{"formula": "CaAg3B", "sg": "P-6m2", "case": "on the lattice of CaPt3B", "xc": "r2SCAN", "DOS within ~0.2 eV of EF [states/eV per atom]": 0.395, "directionally averaged bare plasma frequency [eV]": 6.085, "Drude ħω_p (ab-plane component) [eV]": 4.004, "ωp ∥ c [eV]": 8.888, "orientationally averaged ρλ figure of merit [10⁻¹⁶ Ω m²]": 11.15, "ρλ figure of merit for basal-plane transport [10⁻¹⁶ Ω m²]": 22.73}
{"formula": "PdIn2", "sg": "P4/nmm", "xc": "r2SCAN+SOC", "DOS within ~0.2 eV of EF [states/eV per atom]": 0.247}
{"formula": "Ru5Ag3", "sg": "Amm2", "case": "on the lattice of Ru5Rh3", "xc": "PBEsol", "DOS within ~0.2 eV of EF [states/eV per atom]": 1.122}
{"formula": "Pb2Ge3C", "sg": "Cm", "case": "at 6 GPa", "xc": "rMS-RPBEl", "DOS within ~0.2 eV of EF [states/eV per atom]": 0.113}
{"formula": "Co2FeAl", "sg": "Fm-3m", "case": "-2% biaxial strain in the (001) plane", "xc": "HSE06", "DOS within ~0.2 eV of EF [states/eV per atom]": 0.225, "near-EF spin polarization [%]": 25.40, "largest on-site spin moment [Bohr magnetons]": 3.156, "E_strain [meV per atom]": 7.179, "direction-averaged in-plane stress σip (positive for tension) [GPa]": -5.971, "measured": "CoFe0.5Al0.5 (Pm-3m): ordered moment 2.68 μB (film, 10 nm, for Fe, 300 K, XMCD sum rules)"}
{"formula": "LaYBi2", "sg": "R-3m", "case": "+1% biaxial strain in the (10-10) plane, other dimensions held", "xc": "rev-vdW-DF2", "DOS within ~0.2 eV of EF [states/eV per atom]": 0.149}
{"formula": "scandium monoxide", "sg": "P6_3/mmc", "xc": "r2SCAN", "DOS within ~0.2 eV of EF [states/eV per atom]": 0.317, "directionally averaged bare plasma frequency [eV]": 4.463, "Drude ħω_p (ab-plane component) [eV]": 2.937, "ωp ∥ c [eV]": 6.520, "orientationally averaged ρλ figure of merit [10⁻¹⁶ Ω m²]": 13.48, "ρλ figure of merit for basal-plane transport [10⁻¹⁶ Ω m²]": 32.06}
{"formula": "V6N", "sg": "P-31m", "xc": "r2SCAN-L", "DOS within ~0.2 eV of EF [states/eV per atom]": 1.377}
{"formula": "W3Rh5", "sg": "Amm2", "xc": "r2SCAN+SOC", "remark": "doubtful: the average over energy may be far from the value at the Fermi level itself, and can even change the other way", "DOS within ~0.2 eV of EF [states/eV per atom]": 0.782}
{"formula": "Ti4C3N", "sg": "Cmmm", "xc": "LDA", "DOS within ~0.2 eV of EF [states/eV per atom]": 0.230}
{"formula": "Mg6Zn2N", "sg": "Fm-3m", "xc": "r2SCAN", "DOS within ~0.2 eV of EF [states/eV per atom]": 0.314}
{"formula": "Nb3Ta4Mo", "sg": "P4/mmm", "xc": "LDA", "DOS within ~0.2 eV of EF [states/eV per atom]": 1.264}